{"formula": "CdPd2Dy5", "sg": "I4/mcm, #140", "xc": "r²SCAN", "average volume per atom [Å^3/atom]": 25.4}
{"formula": "Ba2DyCu4O8", "sg": "Cmmm", "case": "interstitial O", "xc": "r²SCAN", "remark": "4f moments left out", "binding energy (BE) of one additional O atom [eV]": -0.53, "ΔV_rel(O_i) [Å3]": 3.4, "O-induced change in net cell magnetic moment (one atom added) [μ_B]": 0.52, "magnitude of the volume change on inserting one O atom [Å3]": 3.4}
{"formula": "ThNF", "sg": "R-3m", "xc": "HSE", "HSE06 bulk modulus [GPa]": 142, "HSE06 shear modulus G [GPa]": 67, "E (HSE06) [GPa]": 174}
{"formula": "W2BeS7", "sg": "C2, #5", "xc": "r2SCAN+rVV10", "ΔEf [eV per atom]": -0.47}
{"formula": "SnPbF8", "sg": "I-4m2, #119", "xc": "r2SCAN+rVV10", "ΔEf [eV per atom]": -2.39}
{"formula": "Cs2PdP2", "sg": "Cmcm", "xc": "HSE", "calculated smallest valence-to-conduction band separation at the same k-point [eV]": 1.81}
{"formula": "Rh3ScBa2", "sg": "Immm, #71", "xc": "a learned potential, which relaxed it where DFT didn't", "MLIP-relaxed volume [Å^3/atom]": 24.31, "ML-potential formation energy at its own relaxed geometry [eV per atom]": -0.301, "ML-potential energy above competing phases at the potential's own optimised structure [meV atom⁻¹]": 167}
{"formula": "ThTeSe4", "sg": "Cmc21", "xc": "optB86b-vdW", "average volume per atom [Å^3/atom]": 31.8}
{"formula": "MoS2 doped with tantalum (10^18.5 cm⁻³) and oxygen (10^16.6 cm⁻³) and annealed at 600 °C following growth at 1100 °C in 10^−4 bar of hydrogen with anion share 1", "xc": "Our DFT code (r2SCAN)", "remark": "hydrogen from H2 or its compound with the anion, whichever gives it the lower chemical potential; in holes, at the solubility limit", "log10 of the doping limit per cubic centimeter": 20.65}
{"formula": "Cu2La2SrO6", "sg": "I4/mmm, #139", "xc": "r²SCAN", "largest atomic magnetic moment [μ_B]": 0.49, "μ0M [T]": 0.00, "lowest energy among non-FM spin configurations, referenced to FM [meV per magnetic atom]": -72}
{"formula": "Zn26CdS27", "sg": "F-43m, #216", "xc": "r²SCAN", "average volume per atom [Å^3/atom]": 19.8}
{"formula": "scandium thiophosphate (ScPS4)", "sg": "C2/m, #12", "xc": "r2SCAN+rVV10", "average volume per atom [Å^3/atom]": 22.6}
{"formula": "LaAcMg4", "sg": "F-43m", "xc": "r²SCAN", "net magnetic moment μ [μB per atom]": 0.00}
{"formula": "Li2PtSi3", "sg": "R-3m", "xc": "r²SCAN", "net magnetic moment μ [μB per atom]": 0.00}
{"formula": "Sn8Ni9Hf8", "sg": "F-43m, #216", "xc": "r²SCAN", "ΔEf [eV per atom]": -0.62}
{"formula": "BiCuW2O8", "sg": "C2/c", "measured": "BiCuW2O8 (P1): volume 13.12 Å³/atom (diffraction)", "xc": "r²SCAN", "average volume per atom [Å^3/atom]": 13.8}
{"formula": "AlAs, doped with 10^19.83 cm⁻³ Be, grown at 875 °C with anion share 0.6", "xc": "VASP (PBEsol with hybrid band edges)", "log₁₀ of the free-hole density nh in cm⁻³": 18.63, "acceptor level measured from the valence-band edge [eV]": 0.0690, "chemical-potential supersaturation [eV]": 0.0320}
{"formula": "Ba3Ca2LaSi3", "sg": "P4/nmm", "xc": "GGA-PBE", "net magnetic moment μ [μB per atom]": 0.08}
{"formula": "LuCBr", "sg": "C2/m, #12", "xc": "r2SCAN+rVV10", "ΔEf [eV per atom]": -1.23}
{"formula": "niobium oxide dichloride (NbOCl2)", "sg": "C2, #5", "xc": "DD-r2SCANH with spin-orbit coupling", "DD-r2SCANH minimum direct gap minus fundamental gap [eV]": 0.09}
{"formula": "1T-vanadium(II) chloride", "measured": "formation enthalpy -1.56 eV/atom (298 K)", "xc": "r2SCAN+rVV10", "ΔEf [eV per atom]": -1.77}
{"formula": "Na3VO4", "sg": "Pnma", "xc": "r²SCAN", "electron polaron level below the CBM [eV]": 1.89, "energy gain on self-trapping of an excess electron [eV]": 0.85, "depth of the self-trapped electron level on V [eV]": 1.89}
{"formula": "NiFeSi", "sg": "Pnma, #62", "case": "spin-unpolarized", "xc": "r²SCAN", "average volume per atom [Å^3/atom]": 10.5}
{"formula": "GaIrLa", "sg": "Pnma, #62", "xc": "r²SCAN", "net magnetic moment μ [μB per atom]": 0.00}